Simulation summary

Compound	Space group	Case	lab value	Method	Remark	Result
orthorhombic Co₅Ge₂Zn₃	No. 63	-	-	PBE	-	magnetic moment per atom 0.43 μ_B/atom
trigonal CdSSe₂Sn₂	No. 156	-	-	PET-OMAD-S (machine-learned potential)	-	C44 29.10 GPa; Poisson's ratio from the Hill-averaged bulk and shear moduli 0.342; polycrystalline P-wave velocity 3.755 km s⁻¹; v_t (polycrystal) 1.839 km s⁻¹; Debye temperature from elastic wave velocities 213.1 K
orthorhombic bismuth(III) sulfide	-	+2.4% biaxial strain in the (001) plane	-	PBE+D3(BJ)	-	energy relative to the unstrained structure 6.182 meV per atom; mean in-plane normal stress in the tension-positive convention 1.724 GPa
ZrFe4As2	P42/mnm	-	-	PBE	-	cell volume per atom 13.6 Å^3/atom
TaRuCN	P3m1	-	-	r²SCAN	-	average DOS within approximately ±0.4 eV of the Fermi level 0.508 states/eV per atom
AgCsF₃ perovskite	-	-	-	r²SCAN	-	average DOS within approximately ±0.2 eV of the Fermi level 0.225 states/eV per atom
Li2BaSrH6	P4/mmm	-	-	PBE0@PBE	-	calculated E_g (direct) 3.629 eV
tetragonal CsKMgTe₂	No. 115	-	-	PBEsol	doubtful	direction-averaged hole mass m_h (harmonic mean) 1.182 m_e
tetragonal tungsten triselenide	No. 130	-	-	r²SCAN	-	calculated E_g (direct) 0.694 eV
orthorhombic Al₇As₄GaP₄	No. 25	-	-	PET-OMAD-S (machine-learned potential)	-	cell volume per atom 21.6 Å^3/atom
HfMoN2	P-3m1	-	-	PW91	doubtful: it includes the strain energy of another functional's geometry	heat of formation -0.83 eV/atom
Se₈VWZr₂	-	nanosheet, on the lattice of Zr2VWS8	-	LDA	doubtful	maximum atom-resolved spin moment 0.750 μ_B
rocksalt titanium monocarbide	-	-	volume 10.13 Å³/atom (diffraction)	SCAN	-	cell volume per atom 10.1 Å^3/atom
orthorhombic CdF₄Zn	No. 65	-	-	PBE	-	min. optical phonon freq. at Γ (imag. as negative) 51.53 cm-1
trigonal GaGe₂SbTe₅	No. 156	-1.5% biaxial strain in the (0001) plane	-	PBEsol	-	average DOS within approximately ±0.2 eV of the Fermi level 0.328 states/eV per atom
cubic strontium chromium rhenium oxide	No. 225	+1% biaxial strain in the (001) plane	-	MACE-MPA-0 (machine-learned potential)	-	cell volume per atom 12.6 Å^3/atom